{"formula": "MgZn2S2Se", "sg": "Cm, No. 8", "case": "substitutional Ag on the Mg site (Ag_Mg), 1 in every 6 substituted", "xc": "DD-RSH-CAM", "calculated max. energy gap near EF [eV]": 2.680, "calculated energy of the lowest unoccupied state relative to the highest occupied state [eV]": 0.800, "net spin magnetic moment per cell [Bohr magnetons]": 1, "max. atomic spin moment ms [Bohr magnetons]": 0.322}
{"formula": "Mg2Cd6S3Se5", "sg": "Cm", "xc": "hybrid DFT (HSE06)", "calculated max. energy gap near EF [eV]": 1.964, "calculated energy of the lowest unoccupied state relative to the highest occupied state [eV]": 1.964}
{"formula": "NaLiZnO2", "sg": "C2/m, No. 12", "xc": "revM06", "calculated max. energy gap near EF [eV]": 5.280, "calculated energy of the lowest unoccupied state relative to the highest occupied state [eV]": 5.280}
{"formula": "delafossite copper aluminum dioxide", "sg": "R-3m, No. 166", "xc": "DD-RSH-CAM", "calculated max. energy gap near EF [eV]": 4.428, "calculated energy of the lowest unoccupied state relative to the highest occupied state [eV]": 4.428}
{"formula": "X1-lutetium monosilicate", "xc": "DD-r2SCANH", "calculated max. energy gap near EF [eV]": 7.822, "calculated energy of the lowest unoccupied state relative to the highest occupied state [eV]": 7.822, "observed": "Lu2SiO5 (C2/c): optical gap 6.6 eV (8 K)"}
{"formula": "MnGa2O4 (manganese gallium oxide)", "sg": "I-4, No. 82", "case": "neutral Ga vacancy defect (Vac_Ga) (site 1 of 2), 35 atoms/cell", "xc": "hybrid DFT (HSE06)", "remark": "doubtful", "calculated max. energy gap near EF [eV]": 1.613}
{"formula": "Cd2GeSe4", "sg": "I-42m, No. 121", "case": "neutral Ge-on-Cd antisite (Ge_Cd), 35 atoms/cell", "xc": "DFT (r2SCAN)", "calculated max. energy gap near EF [eV]": 1.000, "calculated energy of the lowest unoccupied state relative to the highest occupied state [eV]": 1.000}
{"formula": "CuBSSe", "sg": "Cc", "case": "Te substituting for S, 1 in 10", "xc": "hybrid DFT (HSE06)", "calculated max. energy gap near EF [eV]": 2.315, "calculated energy of the lowest unoccupied state relative to the highest occupied state [eV]": 2.315}
{"formula": "KBe4As3", "sg": "P4/mmm, No. 123", "xc": "HSE12s", "calculated max. energy gap near EF [eV]": 0.997, "calculated energy of the lowest unoccupied state relative to the highest occupied state [eV]": 0.997}
{"formula": "BaZnSe2", "sg": "P42/m", "xc": "hybrid DFT (HSE06)", "calculated max. energy gap near EF [eV]": 2.839, "calculated energy of the lowest unoccupied state relative to the highest occupied state [eV]": 2.839}
{"formula": "V2CdCl6", "sg": "C2/m, No. 12", "case": "substitutional Cr on the vanadium site (Cr_V), 1 in every 6 substituted", "xc": "r2SCAN+rVV10", "remark": "not the ground state", "calculated max. energy gap near EF [eV]": 0.854, "calculated energy of the lowest unoccupied state relative to the highest occupied state [eV]": 0.658}
{"formula": "GaAl4As2Sb3", "sg": "R3m, No. 160", "xc": "hybrid DFT (HSE06)", "calculated max. energy gap near EF [eV]": 0.923, "calculated energy of the lowest unoccupied state relative to the highest occupied state [eV]": 0.923}
{"formula": "Ga4AlP3Sb2", "sg": "Cm", "case": "neutral P-on-Ga antisite (site 2 of 4), 30-atom cell", "xc": "HISS+SOC", "remark": "doubtful: the step to a band edge, which was taken from another method's bands, may not hold here", "calculated max. energy gap near EF [eV]": 1.139, "calculated energy of the lowest unoccupied state relative to the highest occupied state [eV]": 1.139}
{"formula": "KGeVCl6", "sg": "P312", "xc": "r2SCANh", "calculated max. energy gap near EF [eV]": 2.722, "calculated energy of the lowest unoccupied state relative to the highest occupied state [eV]": 0.823, "max. atomic spin moment ms [Bohr magnetons]": 2.178}
{"formula": "Sr2H3B5O11", "sg": "C2, No. 5", "case": "neutral H vacancy defect (Vac_H) (1-fold site), 42 atoms/cell", "xc": "HSEsol", "calculated max. energy gap near EF [eV]": 3.626, "calculated energy of the lowest unoccupied state relative to the highest occupied state [eV]": 3.626, "net spin magnetic moment per cell [Bohr magnetons]": 1, "max. atomic spin moment ms [Bohr magnetons]": 0.748}
{"formula": "W3MoSe3Te5", "sg": "Cm, No. 8", "xc": "hybrid DFT (HSE06)", "calculated max. energy gap near EF [eV]": 1.198, "calculated energy of the lowest unoccupied state relative to the highest occupied state [eV]": 1.198}
{"formula": "Sn4GeS5Se5", "case": "2D sheet", "xc": "hybrid DFT (HSE06)", "calculated max. energy gap near EF [eV]": 1.424, "calculated energy of the lowest unoccupied state relative to the highest occupied state [eV]": 1.424}
{"formula": "Ga2BP3", "sg": "P3m1, No. 156", "case": "neutral B vacancy defect (Vac_B) (site 2 of 2), 48 atoms/cell", "xc": "DFT (r2SCAN)", "remark": "doubtful: the moment doesn't fit the electron count, so bands are partly filled on this k-mesh", "calculated max. energy gap near EF [eV]": 0.289, "calculated energy of the lowest unoccupied state relative to the highest occupied state [eV]": 0.000}
{"formula": "ThS2 (thorium disulphide)", "sg": "Fm-3m, No. 225", "xc": "revPBE0", "calculated max. energy gap near EF [eV]": 4.103, "calculated energy of the lowest unoccupied state relative to the highest occupied state [eV]": 4.103}
{"formula": "BaCdOSe", "sg": "P63mc, No. 186", "xc": "hybrid DFT (HSE06)", "calculated max. energy gap near EF [eV]": 2.604, "calculated energy of the lowest unoccupied state relative to the highest occupied state [eV]": 2.604}
{"formula": "W2Mo3S4Se6", "sg": "Cm", "case": "neutral S-on-Se antisite (site 6 of 6), 30-atom cell", "xc": "HSE06+D3(BJ)", "calculated max. energy gap near EF [eV]": 1.423, "calculated energy of the lowest unoccupied state relative to the highest occupied state [eV]": 1.423}
{"formula": "In3Al2AsSb4", "sg": "Imm2, No. 44", "case": "neutral Sb-on-In antisite (Sb_In) (site 3 of 3), 30 atoms/cell", "xc": "hybrid DFT (HSE06)", "remark": "doubtful", "calculated max. energy gap near EF [eV]": 0.262}
{"formula": "Mg2SiO4 (dimagnesium silicate)", "sg": "P-3m1, No. 164", "case": "substitutional Pt on the Mg site (Pt_Mg) (site 2 of 2), doped with 6.25% platinum", "xc": "r2SCAN+D3(BJ)", "calculated max. energy gap near EF [eV]": 1.774, "calculated energy of the lowest unoccupied state relative to the highest occupied state [eV]": 1.774, "observed": "undoped Mg2SiO4 (forsterite, Pnma): optical gap 7.5 eV (single crystal, onset of absorption, possibly excitonic, band gap may be higher, optical transmission)"}
{"formula": "rutile germanium(IV) oxide", "case": "substitutional Sn on the Ge site (Sn_Ge), 1 in every 8 substituted", "xc": "hybrid DFT (HSE06)", "calculated max. energy gap near EF [eV]": 3.576, "calculated energy of the lowest unoccupied state relative to the highest occupied state [eV]": 3.576, "observed": "undoped GeO2 (rutile, P42/mnm): band gap 4.68 eV (10 K, optical absorption)"}